First-principles data

| Crystal | Symmetry | Case | Method | Result | measured |
|---|---|---|---|---|---|
| BiSe2TeY4 | P2/m, #10 | - | r2SCAN+rVV10 | band centre from the Fermi level (filled shells, Te 5s) -12.67 eV; electrons per atom (filled shells, Te 5p) 4.6; band centre from the Fermi level (filled shells, Te 5p) -4.29 eV; electrons per atom (filled shells, Se 4p) 4.6; band centre from the Fermi level (filled shells, Se 4p) -5.29 eV | - |
| SrIrSi (strontium iridium silicide) | Cmce, #64 | - | DFT-r2SCAN | permittivity at 633 nm (ε1) -1.9; permittivity at 633 nm (ε2) 8.8 | - |
| Rb3CaMg2F9 (rubidium calcium magnesium fluoride) | P-3m1, #164 | - | DFT-r2SCAN | calculated band gap 8.07 eV | - |
| CoIr | P4/mmm | 193Ir Mössbauer spectrum | DFT-r2SCAN | isomer shift against Ir metal (Ir) 0.61 mm/s | - |
| Ca2TiMoO6 (calcium titanium molybdenum oxide) | P-1, #2 | - | r2SCAN+U | electron density of states mass 5.3 m_e; effective density of conduction states at 300 K 3.1e+20 per cm³; distance to the next conduction band of its spin 0.00 eV; hole mass 4.0 m_e; hole density of states mass 4.1 m_e; effective density of valence states at 300 K 2.1e+20 per cm³ | - |
| Ag2AsS2 | Pc, #7 | - | DFT-r2SCAN | energy above hull 0.0 meV/atom; cohesive energy 3.07 eV/atom; density 5.48 g/cm³ | density = 5.61 g/cm³ (dervillite) |
| Ni-Rh-Ir compound NiRhIr6 | P4/mmm, #123 | - | DFT-r2SCAN | net moment 0.00 μB/atom | - |
| ordered Mg0.5Hg0.5Se | Pmn2_1, #31 | - | r2SCAN+rVV10 | calculated least direct gap 0.84 eV; calculated band gap with spin-orbit coupling 0.80 eV | - |
| Rh-Au-Al compound RhAuAl2 | P4/mmm, #123 | - | DFT-r2SCAN | permittivity at 633 nm (ε1) -3.8; permittivity at 633 nm (ε2) 9.0 | - |
| DyYGeCl2 | P3m1 | - | r2SCAN+rVV10 | energy of formation -1.96 eV/atom | - |
| Hf-Ag-Au-Zn compound HfAgAuZn | F-43m, #216 | - | DFT-r2SCAN | states at the Fermi level per eV per atom of its element (Hf 5d) 0.85; states at the Fermi level per eV per atom of its element (Ag 4d) 0.067; states at the Fermi level per eV per atom of its element (Au 5d) 0.078; states at the Fermi level per eV per atom of its element (Zn 3d) 0.007 | - |
| Sr-Ag-In compound Sr12Ag6In | Im-3, #204 | - | DFT-r2SCAN | colour CIELAB (L*) 81; colour CIELAB (a*) 1; colour CIELAB (b*) 2; colour CIELAB (C*) 2 | - |
| La-Mg-Ag compound La3MgAg4 | P4/mmm, #123 | - | DFT-r2SCAN | mean Bader charge (La) 1.25 e; mean Bader charge (Mg) 1.45 e; mean Bader charge (Ag) -1.30 e | - |
| Hg2ITe | Ima2, #46 | - | r2SCAN+rVV10 | volume 34.9 Å³/atom | - |
| Bi3HfNbO9 (bismuth hafnium niobium oxide) | P2_1, #4 | - | DFT-r2SCAN | nearest neighbours (Nb–O) 1.82 Å; nearest neighbours (Hf–O) 1.97 Å; nearest neighbours (Bi–O) 2.15 Å | - |
| Hf-Co compound Hf3Co | Imm2, #44 | - | DFT-r2SCAN | energy of formation -0.09 eV/atom | - |
| InGa2Sb3 (indium gallium antimonide) | Cc, #9 | - | DFT-HSE06 | calculated band gap 0.65 eV | - |
| Ba2ZnSbO6 | R-3m | - | DFT-r2SCAN | energy above hull 80 meV/atom; cohesive energy 4.65 eV/atom; density 6.42 g/cm³; formation energy with spin-orbit coupling -2.134 eV/atom | - |
| NaAuSe2 (sodium gold selenide) | P2_1/c, #14 | - | DFT-r2SCAN | volume 24.3 Å³/atom | volume = 23.74 Å³/atom (diffraction) |
| CaGdNO | P4/mmm, #123 | - | DFT-HSE06 | calculated band gap 0.81 eV | - |
| La-Cu-Ag compound La2Cu2Ag | Cmmm, #65 | - | DFT-r2SCAN | wavelength (dip in reflectance) 430 nm; reflectance (dip in reflectance) 40 % | - |
| Mn2RhSi (manganese rhodium silicide) | I-4m2, #119 | - | DFT-r2SCAN | field gradient Vzz (Rh) 3.62 ×10²¹ V/m²; field gradient's asymmetry (Rh) 0.40; field gradient Vzz (Si) 1.24 ×10²¹ V/m²; field gradient's asymmetry (Si) 0.72 | - |
| Sr-Rh-Sn compound SrRhSn | P4/nmm, #129 | - | r2SCAN+rVV10 | bulk modulus 57 GPa | - |
| Ba3BiO6 | P21/c | - | DFT-r2SCAN | electrons per atom (filled shells, Ba 5p) 5.9; band centre from the Fermi level (filled shells, Ba 5p) -10.43 eV; electrons per atom (filled shells, Bi 6s) 1.0; band centre from the Fermi level (filled shells, Bi 6s) -7.75 eV; electrons per atom (filled shells, Bi 6p) 1.1; band centre from the Fermi level (filled shells, Bi 6p) -3.16 eV | - |